C4H5BrN2O (space group P-1), at 4 GPa by r²SCAN+D3(BJ) (remark: without LO-TO splitting) -> highest zone-center phonon frequency 3628 cm⁻¹
tetragonal In5RuSc (space group #123) by vdW-DF2 -> volume 25.2 Å³ per atom
MoCl3 (space group Pm-3m), at 1.5 GPa by PBEsol -> refractive index at 589 nm 0.294, refractive index at 193 nm 1.292
tetragonal Pd4PtFeMn4 (space group #99), same cell size and shape as Mn4FePtNi4 by MACE-MPA-0 (machine-learned potential) -> bulk modulus 174 GPa
monoclinic GaIn3As3Sb (space group #8) by PET-MAD-S 1.6+D3(BJ) (machine-learned potential) -> volume 28.1 Å³ per atom
tetragonal Sb4GaAs5 (space group #82) by HSE06 -> calculated smallest direct gap 0.741 eV
PbO2 (space group I41/amd), +3% biaxial strain in the (100) plane, other dimensions held by optPBE-vdW -> calculated band gap 0.00 eV [measured: unstrained PbO2 (β, P42/mnm): optical gap = 1.7 eV]
tetragonal NiNa2Cl5 (space group #107) by r2SCAN -> net magnetic moment 0.12 μB per atom
cubic Cu3SbS4 (space group #215), -1% isotropic strain within the (110) plane by r2SCAN -> volume 21.2 Å³ per atom [measured: unstrained Cu3SbS4 (I-42m): volume = 19.49 Å³/atom (diffraction)]
trigonal RhBaTeO6 (space group #149) by r2SCAN -> formation energy -1.66 eV per atom
cubic IrTi3N (space group #221) by PBEsol -> density 8.805 g/cm³, mean distance to the nearest neighbour 2.188 Å, lattice constant a 4.041 Å, mean distance from the Ti site to its 2 nearest neighbours 2.020 Å
Pd6Cu2B (space group Fm-3m), +3% biaxial strain in the (001) plane, other dimensions held by PBEsol -> calculated band gap 0.00 eV
BeZnHg3Te5 (space group Pm), -3% biaxial strain in the (001) plane by LAK -> calculated band gap 0.31 eV
Au2In2Sb (space group P-3m1), +1% biaxial strain in the (0001) plane by r2SCAN -> volume 24.2 Å³ per atom
Ru6HfGe4 (space group P-6m2) by PET-OMat-S (machine-learned potential) -> elastic constant C44 89.36 GPa, Poisson's ratio (Hill average) 0.351, longitudinal speed of sound in a polycrystal 5.282 km/s, transverse speed of sound in a polycrystal 2.529 km/s, elastic Debye temperature 340.7 K
cubic SnIrCoMg (space group #216), +3% isotropic strain within the (110) plane by vdW-DF-cx -> net magnetic moment 0.07 μB per atom